HSE06+D3 predicts that C14H18Ag2Cl4N2 (C2/m) (+3% biaxial strain in the (001) plane, other dimensions held) has a theoretical bandgap of 1.7 eV.
HSE12 predicts that Cs3KPd2H4 (cesium potassium palladium hydride) (Amm2) (on the lattice of Cs3RbPd2H4) has a theoretical minimum vertical band gap of 2.058 eV.
PBEsol+DMFT predicts that CuO (copper oxide) (P42/mmc) (+1.5% shear strain between [001] and [100]) has a largest long-lived d-shell local moment in the paramagnetic state of 0.831 μ_B and a maximum equal-time d-shell moment of 0.937 μ_B.
Experimentally, Se (P3221) has a smallest direct gap of 1.95 eV (at an unstated temperature). CAM-B3LYP predicts that Se (C2221) has a theoretical minimum vertical band gap of 4.767 eV.
WC gives Al2In2P3Sb (Cm) (remark: doubtful: it includes the strain energy of another functional's geometry) an E_form of -0.3 eV atom⁻¹.
HSE06+D3(BJ) predicts that C46H44N6Se2 (P-1) has a theoretical minimum vertical band gap of 1.261 eV.
rVV10 predicts that C12H14N4O2 (P21/c) (at 4.5 GPa) has an effective mass of electrons of 1.90 m₀.
PET-OMat-S (machine-learned potential) predicts that GeSn6C (R3m) has a V/N of 31 Å3/atom.